First-principles data

As measured, Pt (Fm-3m) has a C44 of 76.5 GPa (single crystal, 300 K).
Task: estimate the DFT (PBEsol) result for face-centered cubic platinum.
Answer: elastic stiffness constant C44 86.93 GPa

Q: What does PET-OMat-S (machine-learned potential) give for NbCrN2 in R-3m?
A: The elastic stiffness constant C44 is 135.1 GPa, the νH is 0.329, the polycrystalline longitudinal elastic wave velocity vl is 7.743 km/s, the S-wave velocity of the polycrystalline material is 3.913 km/s and the elastic-constant Debye temperature TD is 609.5 K.

Q: What does PET-OMat-S (machine-learned potential) give for HgCd2Mg2S5 in P3m1?
A: The elastic stiffness constant C44 is 16.96 GPa.

Q: What does MACE-MPA-0 (machine-learned potential) give for Cu2InAlO4 in R-3m?
A: The elastic stiffness constant C44 is 25.37 GPa, the νH is 0.348, the polycrystalline longitudinal elastic wave velocity vl is 5.791 km/s, the S-wave velocity of the polycrystalline material is 2.797 km/s and the elastic-constant Debye temperature TD is 405.7 K.

In experiments on LiTaO3 (R3c), the C44 is 96 GPa (single crystal, 298 K, constant field), the Poisson's ratio is 0.207 (trigonal, 298 K, Hill average of single-crystal elastic constants), the longitudinal speed of sound is 6.19 km/s (acoustic velocity for backward Brillouin scattering), the transverse speed of sound is 3.6 km/s and the Debye temperature is 527.6 K (trigonal, 298 K, from elastic constants, Hill average of measured adiabatic single-crystal elastic constants).
Task: estimate the PET-MAD-S 1.6 (machine-learned potential) result for ferroelectric lithium metatantalate.
Answer: elastic stiffness constant C44 91.53 GPa, νH 0.216, polycrystalline longitudinal elastic wave velocity vl 5.729 km/s, S-wave velocity of the polycrystalline material 3.450 km/s and elastic-constant Debye temperature TD 519.1 K

Task: estimate the DFT (PBE) result for HgCd2Se3 in P3m1 (remark: doubtful).
Answer: elastic stiffness constant C44 11.55 GPa, νH 0.366, polycrystalline longitudinal elastic wave velocity vl 3.185 km/s, S-wave velocity of the polycrystalline material 1.462 km/s and elastic-constant Debye temperature TD 157.9 K

Task: estimate the SevenNet-0 (machine-learned potential) result for Fe2Co3Ni3 in R-3m.
Answer: elastic stiffness constant C44 39.45 GPa

Q: What does MACE-MPA-0 (machine-learned potential) give for PbCrSTe in R3m (remark: not the ground state; doubtful: it relaxed to a cell whose proportions differ from the given one's by over 8%)?
A: The elastic stiffness constant C44 is 3.41 GPa and the νH is 0.403.

Measurements on GaN (P63mc) find a C44 of 105 GPa (298 K), a Poisson's ratio of 0.18 (single crystal, 298 K), a Vickers hardness of 12 GPa (295 K), a longitudinal speed of sound of 7.8 km/s (from the single-crystal elastic constants), a transverse speed of sound of 4.44 km/s (from the single-crystal elastic constants) and a Debye temperature of 600 K (298 K).
Q: What does MACE-MPA-0 (machine-learned potential) give for wurtzite gallium mononitride in P6_3mc?
A: The elastic stiffness constant C44 is 83.61 GPa, the νH is 0.230, the HV (empirical estimate) is 15.41 GPa, the polycrystalline longitudinal elastic wave velocity vl is 6.994 km/s, the S-wave velocity of the polycrystalline material is 4.139 km/s and the elastic-constant Debye temperature TD is 601.8 K.

Q: What does SevenNet-0 (machine-learned potential) give for Co6ZrHfB in P4mm (remark: doubtful: it relaxed to a cell whose proportions differ from the given one's by over 8%)?
A: The elastic stiffness constant C44 is 52.43 GPa.

Q: What does PET-OMAD-S (machine-learned potential) give for Li6CuZn in P-6m2?
A: The elastic stiffness constant C44 is 9.25 GPa, the νH is 0.302, the polycrystalline longitudinal elastic wave velocity vl is 4.120 km/s, the S-wave velocity of the polycrystalline material is 2.192 km/s and the elastic-constant Debye temperature TD is 292.1 K.

Q: What does PET-MAD-S 1.6 (machine-learned potential) give for Zn4SSe2Te in P3m1?
A: The elastic stiffness constant C44 is 24.85 GPa, the νH is 0.291, the polycrystalline longitudinal elastic wave velocity vl is 4.357 km/s, the S-wave velocity of the polycrystalline material is 2.365 km/s and the elastic-constant Debye temperature TD is 274.9 K.

Q: What does DFT (PBEsol) give for CsCl-type ScMg?
A: The elastic stiffness constant C44 is 56.61 GPa and the νH is 0.256.

Task: estimate the MACE-MPA-0 (machine-learned potential) result for GaB6P7 in R3m.
Answer: elastic stiffness constant C44 62.61 GPa

Task: estimate the PET-OMat-S (machine-learned potential) result for NiRuZrSi2 in I-4m2.
Answer: elastic stiffness constant C44 78.02 GPa, νH 0.301, polycrystalline longitudinal elastic wave velocity vl 6.364 km/s, S-wave velocity of the polycrystalline material 3.394 km/s and elastic-constant Debye temperature TD 460.7 K

Task: estimate the PET-OMat-S (machine-learned potential) result for V2AgSb3 in P-4m2.
Answer: elastic stiffness constant C44 43.05 GPa

Task: estimate the DFT (PBE) result for Ga4Sb2AsP in P-42m (remark: doubtful).
Answer: elastic stiffness constant C44 40.81 GPa, νH 0.280, HV (empirical estimate) 4.181 GPa, polycrystalline longitudinal elastic wave velocity vl 4.254 km/s, S-wave velocity of the polycrystalline material 2.351 km/s and elastic-constant Debye temperature TD 263.1 K

Task: estimate the DFT (r2SCAN) result for In3As2Sb in I-4m2.
Answer: elastic stiffness constant C44 32.24 GPa, νH 0.290, HV (empirical estimate) 3.833 GPa, polycrystalline longitudinal elastic wave velocity vl 3.929 km/s, S-wave velocity of the polycrystalline material 2.137 km/s and elastic-constant Debye temperature TD 226.7 K

Task: estimate the PET-MAD-S 1.6 (machine-learned potential) result for ordered Mg3As1.5P0.5 in R-3m.
Answer: elastic stiffness constant C44 40.04 GPa

Task: estimate the PET-OMat-S (machine-learned potential) result for Pb2Ni3Pt3 in P-4m2.
Answer: elastic stiffness constant C44 47.25 GPa

Q: What does PET-OMAD-S (machine-learned potential) give for CdMg2AsCl3 in P4/mmm?
A: The elastic stiffness constant C44 is 26.32 GPa.

Task: estimate the DFT (PBE) result for ZnCdCa2Se4 in P4/mmm.
Answer: elastic stiffness constant C44 22.31 GPa, νH 0.273, polycrystalline longitudinal elastic wave velocity vl 4.296 km/s, S-wave velocity of the polycrystalline material 2.400 km/s and elastic-constant Debye temperature TD 274.3 K

Task: estimate the PET-OMAD-S (machine-learned potential) result for PdLi2H4 in I4/mmm.
Answer: elastic stiffness constant C44 8.33 GPa and νH 0.312

Q: What does PET-OMat-S (machine-learned potential) give for KNiO2 in I-42d?
A: The elastic stiffness constant C44 is 19.29 GPa, the νH is 0.360, the polycrystalline longitudinal elastic wave velocity vl is 4.636 km/s, the S-wave velocity of the polycrystalline material is 2.169 km/s and the elastic-constant Debye temperature TD is 292.8 K.

Task: estimate the MACE-MPA-0 (machine-learned potential) result for VZr2TiN4 in P4mm.
Answer: elastic stiffness constant C44 84.16 GPa

Q: What does PET-OMat-S (machine-learned potential) give for Be2Cd3S5 in R3m?
A: The elastic stiffness constant C44 is 21.50 GPa.

Task: estimate the GFN1-xTB (tight binding) result for Sc2Ga5InN8 in P-42m.
Answer: elastic stiffness constant C44 41.27 GPa, νH 0.318, polycrystalline longitudinal elastic wave velocity vl 5.109 km/s, S-wave velocity of the polycrystalline material 2.637 km/s and elastic-constant Debye temperature TD 384.7 K

Q: What does DFT (PBEsol) give for Al2RhOs in Fm-3m?
A: The elastic stiffness constant C44 is 134.4 GPa, the νH is 0.263, the polycrystalline longitudinal elastic wave velocity vl is 6.098 km/s, the S-wave velocity of the polycrystalline material is 3.457 km/s and the elastic-constant Debye temperature TD is 482.6 K.

Q: What does PET-OMAD-S (machine-learned potential) give for ZrAgZnC2 in I-4m2?
A: The elastic stiffness constant C44 is 0.97 GPa.

In experiments on unstrained TiC (rock salt, Fm-3m), the Poisson's ratio is 0.182.
Q: What does DFT (PBEsol) give for titanium(IV) carbide (TiC) in Fm-3m (at the lattice parameters of HfC)?
A: The elastic stiffness constant C44 is 134.6 GPa, the νH is 0.123, the polycrystalline longitudinal elastic wave velocity vl is 7.478 km/s, the S-wave velocity of the polycrystalline material is 4.904 km/s and the elastic-constant Debye temperature TD is 692.6 K.

Q: What does PET-OMat-S (machine-learned potential) give for Cd2AsBr in P3m1?
A: The elastic stiffness constant C44 is 5.15 GPa, the νH is 0.314, the polycrystalline longitudinal elastic wave velocity vl is 2.631 km/s, the S-wave velocity of the polycrystalline material is 1.370 km/s and the elastic-constant Debye temperature TD is 142.0 K.

Q: What does MACE-MPA-0+D3(BJ) (machine-learned potential) give for Zn5HgS6 in P3m1?
A: The elastic stiffness constant C44 is 21.03 GPa.